revPBE run on α-manganese monosulfide, (001) biaxial strain, ε = +1.2% (remark: not the ground state) finished: net spin moment = 2.3 μB per atom
PBE0@PBE run on rhombohedral lithium tantalum niobium oxide (Li2TaNbO6) (space group R-3) finished: computed band-gap energy = 5.5 eV
PET-MAD-S 1.6 (machine-learned potential) run on hexagonal intermetallic Pd2Cd (space group P63/mmc) (remark: without LO-TO splitting) finished: top zone-centre optical mode = 308 cm⁻¹
GGA-PBE run on cubic SrSnNbTiO6 (space group F-43m), (001) biaxial strain, ε = +1.5% finished: D_calc = 5.610 g/cm^3, average nearest-neighbor distance ⟨d_NN⟩ = 2.170 angstrom, shortest Sn–X distance (X in the first shell) = 2.840 angstrom, longest Sn bond length in the first coordination shell = 2.875 angstrom, strain component in the direction normal to (001) = -0.940 %
PET-OMat-S (machine-learned potential) run on YPtAl (space group P-62m) finished: polycrystalline shear modulus in the Voigt-Reuss-Hill approximation = 34.46 GPa, polycrystalline Young's modulus (Hill) = 93.30 GPa, elastic constant C11 = 141.5 GPa, elastic constant C12 = 73.45 GPa, elastic constant C13 = 98.43 GPa, elastic constant C33 = 137.8 GPa
HSE06@PBE run on In4AlGa3P6As2 (space group Pm), -0.8% biaxial strain in the (001) plane finished: computed direct gap E_g,dir = 0.856 eV
GGA-PBE run on K3Mo2Cl9 (space group P63/mmc), +2.4% biaxial strain in the (0001) plane finished: largest atomic spin magnetic moment = 1.613 μB, E_strain = 1.769 meV/atom, mean in-plane stress (negative in compression) = 0.539 GPa
r²SCAN run on hexagonal Ti3C2Al (space group P63/mmc) finished: D_calc = 4.244 g/cm^3, average nearest-neighbor distance ⟨d_NN⟩ = 2.232 angstrom, lattice parameter along the a axis = 3.072 angstrom, length of lattice vector c = 18.63 angstrom, mean distance d_avg of the 6 nearest atoms from the Al site = 2.892 angstrom; vs experimental value: density 4.2 g/cm³ (312 MAX phase), a = 3.072 Å (hexagonal MAX phase (312), synchrotron powder XRD)
r²SCAN run on tetragonal titanium selenide (Ti5Se4) (space group I4/m), (001) biaxial strain, ε = -1.5% finished: average volume per atom = 18 Å^3/atom
GGA-PBE run on zirconium(IV) sulfide, two-dimensional crystal, using the TaS2 cell parameters (remark: doubtful) finished: workfunction = 5.7 eV
SCAN run on trigonal tantalum tungsten molybdenum nitride (TaW3Mo2N6) (space group P3m1), (0001) biaxial strain, ε = -0.8% finished: computed band-gap energy = 0.0 eV
PET-MAD-S 1.6 (machine-learned potential) run on rhombohedral magnesium cadmium telluride (MgCdTe2) (space group R3m) finished: average volume per atom = 34 Å^3/atom
GGA-PBEsol run on cubic perovskite strontium zirconium oxide finished: average volume per atom = 14 Å^3/atom; vs experimental value: SrZrO3 (Pnma): volume 13.79 Å³/atom (diffraction)
r²SCAN run on tetragonal lead titanium zirconium oxide (Pb2TiZrO6) (space group P4/mmm) finished: D_calc = 8.067 g/cm^3, average nearest-neighbor distance ⟨d_NN⟩ = 2.149 angstrom, lattice parameter along the a axis = 4.072 angstrom, length of lattice vector c = 8.061 angstrom, mean distance d_avg of the 6 nearest atoms from the Zr site = 2.064 angstrom
WC run on hexagonal HfSiC2 (space group P63mc), pressurized to 2.5 GPa finished: computed band-gap energy = 1.0 eV
DFT-LDA run on orthorhombic tin(II) selenide (space group Pnma) (remark: without LO-TO splitting) finished: top zone-centre optical mode = 183 cm⁻¹
PET-OMat-S (machine-learned potential) run on ScAlB2N4 (space group Pm) finished: average volume per atom = 10 Å^3/atom
revPBE+D3(BJ) run on cubic potassium magnesium tin oxide (K2MgSnO4) (space group F-43m) finished: computed direct gap E_g,dir = 1.982 eV
GGA-PBEsol run on L11 CoPt (space group R-3m) finished: density of states N(E) averaged over approximately E_F ± 0.2 eV = 1.051 states/eV per atom, average electron speed at the Fermi level = 3.956 10⁵ m/s, spin polarization near the Fermi level = -64.55 %, largest atomic spin magnetic moment = 1.860 μB; vs experimental value: CoPt (P4/mmm): ordered moment 1.7 μB (for Co, on a powder)
PET-OMat-S (machine-learned potential) run on hcp Re (space group P63/mmc), +3% biaxial strain in the (11-20) plane, other dimensions held finished: frequency of the lowest Γ-point optical mode (negative values denote imaginary frequencies) = 16.77 cm⁻¹
BLYP run on rhombohedral sodium lithium tantalum oxide (NaLiTa2O6) (space group R32) finished: enthalpy of formation = -2.9 eV/atom
GGA-PBE run on MnZnTe2 (space group Cm), -0.75% biaxial strain in the (010) plane finished: net spin moment = 0.0 μB per atom
r²SCAN run on CaYGaO4 (space group I4mm) finished: computed direct gap E_g,dir = 4.799 eV
GGA-PBEsol run on elpasolite Cs2LiLaCl6 (space group Fm-3m), at 3 GPa finished: computed direct gap E_g,dir = 4.814 eV
PET-OMat-S+D3(BJ) (machine-learned potential) run on hexagonal indium gallium selenide (InGaSe2) (space group P63mc) finished: incompressibility = 30 GPa
DFT-LDA run on orthorhombic caesium peroxide (space group Immm), pressurized to 2 GPa finished: computed band-gap energy = 1.9 eV
r²SCAN run on 1T-platinum(IV) selenide finished: density of states N(E) averaged over approximately E_F ± 0.2 eV = 0.199 states/eV per atom, average electron speed at the Fermi level = 4.519 10⁵ m/s
GGA-PBE run on orthorhombic iron nickel boride (FeNiB2) (space group Amm2) finished: net spin moment = 0.3 μB per atom
PET-OMat-S (machine-learned potential) run on Sr3Sc3In2C2 (space group P-4m2) finished: enthalpy of formation = -0.1 eV/atom
GGA-PBEsol run on trigonal potassium hexafluorotitanate(IV) (space group P-3m1) (remark: without LO-TO splitting) finished: top zone-centre optical mode = 591 cm⁻¹; vs experimental value: highest zone-centre phonon 614 cm⁻¹ (trigonal, powder, Raman and INS)
DFT-LDA run on sulvanite copper niobium sulfide finished: reciprocal of the direction-averaged inverse hole effective mass = 0.724 m₀
GGA-PBE run on orthorhombic intermetallic PdAuAg2 (space group Pmm2) (remark: doubtful: the k-mesh, or the interpolation on it, may be too coarse) finished: density of states N(E) averaged over approximately E_F ± 0.2 eV = 0.312 states/eV per atom, average electron speed at the Fermi level = 9.089 10⁵ m/s